Formula & Space group & Method & Calculated band gap [eV] & experiment \\
\hline
CaMgAlPN4 & P31, trigonal & HSE06 & 4.53 & - \\
10H-carborundum & P3m1, trigonal & HSE06+D3 & 3.28 & SiC (4H, P63mc): band gap = 3.2 eV (scanning tunnelling spectroscopy) \\
Pb3O2(OH)2 & P-421c, tetragonal & HSE06 & 3.66 & - \\
PbGa8O12F4 & C2/m, monoclinic & G0W0 with spin-orbit coupling & 3.70 & - \\
Sc2Hf3B2C4 & Cmcm, orthorhombic & r2SCAN & 0.00 & - \\
ordered Cd0.2Zn0.8S & P3m1, trigonal & HSE06 & 2.58 & Cd0.2Zn0.8S (alloy, F-43m): band gap = 3.25 eV (film, 190 nm, optical absorption) \\
arsenenic acid (HAsO3) & P1, triclinic & HSE06 & 4.79 & - \\
CuGa3P2Se2 & P-4m2, tetragonal & DD-r2SCANH with spin-orbit coupling & 1.48 & - \\
SnAs2O7 & P21 & evGW0 & 6.20 & - \\
CaSi2 & P63/mmc & r2SCAN & 0.00 & CaSi2 (Cc type, tetragonal): band gap = 0 eV (a metal, no gap) \\
ScInSe3 & Cmc21, orthorhombic & DD-r2SCANH with spin-orbit coupling & 2.21 & - \\
Na3Y4AgSe6S2 & R-3m & evGW0 & 3.46 & - \\
lithium hexafluorobismuthate (LiBiF6) & P-1, triclinic & HSE06+D3 & 4.09 & - \\
RbInO2 & Pbca, orthorhombic & an optimally tuned hybrid with spin-orbit coupling & 4.25 & - \\
AgAlGe2Se4 & P21/c, monoclinic & HSE06 & 2.20 & - \\
CaV2O6 & I4/mmm & HSE06 & 2.04 & - \\